{"formula": "cerium hexaboride", "sg": "Pm-3m", "xc": "the Hubbard-I limit (on PBEsol, with multiplets scaled to measurement)", "f ion's valence in the Hubbard-I limit": 3, "energy to bring an electron from the filled bands into the f shell, in the Hubbard-I limit [eV]": 3.3}
{"formula": "U2Rh3Si5", "sg": "Ibam", "xc": "the Hubbard-I limit (on PBEsol, with multiplets scaled as the lanthanides' are)", "f ion's valence in the Hubbard-I limit": 4, "energy to bring an electron from the filled bands into the f shell, in the Hubbard-I limit [eV]": 0.5}
{"formula": "YbAsO4", "sg": "Cmcm", "xc": "the Hubbard-I limit (on PBEsol, with multiplets scaled to measurement)", "f ion's valence in the Hubbard-I limit": 3, "energy to bring an electron from the filled bands into the f shell, in the Hubbard-I limit [eV]": 4.1}
{"formula": "EuB2O3F2", "sg": "P321", "xc": "the Hubbard-I limit (on PBEsol, with multiplets scaled to measurement)", "f ion's valence in the Hubbard-I limit": 2}
{"formula": "Ba2Ce2Th3O11", "sg": "R-3m", "xc": "the Hubbard-I limit (on PBEsol, with multiplets scaled to measurement)", "f ion's valence in the Hubbard-I limit": 3, "energy to bring an electron from the filled bands into the f shell, in the Hubbard-I limit [eV]": 6.9}
{"formula": "Ce2MnN3", "sg": "Immm", "xc": "the Hubbard-I limit (on PBEsol, with multiplets scaled to measurement)", "f ion's valence in the Hubbard-I limit": 3, "energy to bring an electron from the filled bands into the f shell, in the Hubbard-I limit [eV]": 5.5}
{"formula": "U3Co2Si7", "sg": "Cmmm", "xc": "the Hubbard-I limit (on PBEsol, with multiplets scaled as the lanthanides' are)", "f ion's valence in the Hubbard-I limit": 4, "energy to bring an electron from the filled bands into the f shell, in the Hubbard-I limit [eV]": 0.6}
{"formula": "EuZr4S5", "sg": "P-6m2", "xc": "the Hubbard-I limit (on PBEsol, with multiplets scaled to measurement)", "f ion's valence in the Hubbard-I limit": 2}
{"formula": "Yb2PdGe6", "sg": "Amm2", "xc": "the Hubbard-I limit (on PBEsol, with multiplets scaled to measurement)", "f ion's valence in the Hubbard-I limit": 3, "energy to bring an electron from the filled bands into the f shell, in the Hubbard-I limit [eV]": 0.2}